Computed values

Sr2CuO3 in Immm (-1.2% biaxial strain in the (001) plane) was studied in r2SCAN meta-GGA (remark: without LO-TO splitting), where its maximum zone-center phonon frequency (no LO-TO splitting) equals 560 cm-1. Within r2SCAN meta-GGA, tetragonal YTi₂Mn₃ in P4/mmm (remark: doubtful) is found to have an atomic volume of 17.8 A^3/atom. Within r2SCAN0, tetragonal ordered Cd₀.₅Zn₀.₅Se in P4̄m2 (+2% biaxial strain in the (001) plane, other dimensions held) is found to have a calculated lowest direct bandgap of 2.638 eV. Experiment gives unstrained Cd0.5Zn0.5Se (alloy, F-43m) a band gap of 2.1 eV (experimental value quoted from Adachi's 2009 compilation). monoclinic Ca₂Ti₂SnSiO₁₀ in C2 was studied in r2SCAN meta-GGA, where its calculated E_gap equals 3.12 eV. Within DFT (PBEsol), trigonal Ba₂ZnH₆ in P3̄m1 (+1.2% biaxial strain in the (0001) plane) is found to have a total (electronic + ionic) dielectric constant of 16.1. trigonal Pt₃Au₂ in P3̄m1 (+2% biaxial strain in the (11-20) plane) was studied in PET-OMAD-S (machine-learned potential), where its energy difference ΔE with respect to the unstrained lattice equals 11.81 meV/atom and its average in-plane stress (σ_xx + σ_yy)/2 (tensile > 0) equals 6.134 GPa. Within MACE-MPA-0 (machine-learned potential), tetragonal SrRhSn in P4/nmm (+3% uniaxial strain along [110]) is found to have a minimum optical phonon frequency ω_min at the Γ point (imaginary modes negative) of 60.85 cm-1. tetragonal Ba₁₀CaLa in I4/mmm (-1% biaxial strain in the (100) plane) was studied in MACE-MPA-0 (machine-learned potential) (remark: without LO-TO splitting), where its maximum zone-center phonon frequency (no LO-TO splitting) equals 111 cm-1.